Computed values

[HSE06+D3] Bi4SnS7 (P-3m1): calculated minimum vertical gap between the valence and conduction bands = 0.95 eV, calculated E_g (with SOC) = 0.35 eV, mass density = 6.65 g/cm³, E_hull (compound itself excluded from the hull) = 57 meV per atom
[r2SCAN] Sr16BeZn7P16 (P1): atomic volume = 26 Å^3/atom
[the RPA on two polymorphs (on r²SCAN's orbitals)] rock-salt cadmium sulfide (Fm-3m): RPA energy relative to the other polymorph = 68 meV per atom
[r2SCAN] V₅GeSi₂(112) (I4/mcm): E_vac − E_F = 3.9 eV
[r²SCAN+rVV10] KAg₂Te₂(001) (P2₁/m): γ_surf = 0.5 J/m²
[r2SCAN] Ta2Mn3Ge (P63/mmc): bulk modulus = 180 GPa
[rev-vdW-DF2] ZrGeTe4 (Cmc21): atomic volume = 30 Å^3/atom [experiment: volume = 29.04 Å³/atom (150 K, diffraction)]
[r2SCAN] Ba₂Cu₄ThO₈ (Cmmm): net magnetic moment μ = 0.0 μB per atom
[r²SCAN+rVV10] Mg₂TiN₂ (P-3m1): net magnetic moment μ = 0.0 μB per atom
[r²SCAN+rVV10] ZrSn₃ (Pm-3m): mass density = 7.87 g/cm³, E_hull (compound itself excluded from the hull) = 310 meV per atom, cohesive energy = 4.15 eV/atom, density of states at the Fermi level = 0.63 per eV per atom
[r2SCAN] TbFe₂B₂ (I4/mmm): mass density = 8.09 g/cm³, E_hull (compound itself excluded from the hull) = 47 meV per atom, density of states at the Fermi level = 0.33 per eV per atom
[r2SCAN] Hg₂CdTe₂Se (P3m1): shear modulus = 14 GPa, E = 38 GPa
[r²SCAN, by a search for non-collinear orders] copper oxysulfate (C2/m): net magnetic moment (non-collinear calculation) = 0.00 μB per formula unit
[r2SCAN] La₃Ni₃Sn₄(110) (I-43d): ΔE_O* (r2SCAN) = -1.94 eV, ΔE_C* (r2SCAN) = 2.38 eV, r²SCAN adsorption energy difference ΔE_C* − ΔE_O* = 4.32 eV
[r²SCAN+rVV10] Ac₄GeSe₃ (I4/mmm): calculated energy gap = 0.0 eV
[r2SCAN] Hf₃TiN(20-1) (C2/m): γ_surf = 2.0 J/m²
[r2SCAN] TiFeSb(210) (F-43m): E_vac − E_F = 3.9 eV
[PBEsol] TiNb2C2 (C2/c): atomic volume = 13 Å^3/atom
[r2SCAN] alpha-SrCr₂O₄: atomic volume = 12 Å^3/atom [experiment: volume = 12.51 Å³/atom (diffraction)]
[a search for surface states (r²SCAN)] ordered In₀.₈₇₅Al₀.₁₂₅Sb (F-43m) (remark: a narrow gap among heavy atoms, without spin-orbit coupling): calculated surface electronic gap from a semilocal exchange-correlation functional = 0.25 eV
[BEEF-vdW, on RPBE's structures] Ti₂Ta₃Mo₄(11-20) (P-3m1): BEEF-vdW adsorption energy of CO = -2.16 eV
[r2SCAN] Sc2PdAg (Fm-3m), (110) surface: E_vac − E_F = 3.6 eV
[r2SCAN] ScPd₂In₄(112) (P4/mmm): γ_surf = 0.9 J/m²
[r2SCAN] Fe₂Co₃Ge (Cmmm): atomic volume = 12 Å^3/atom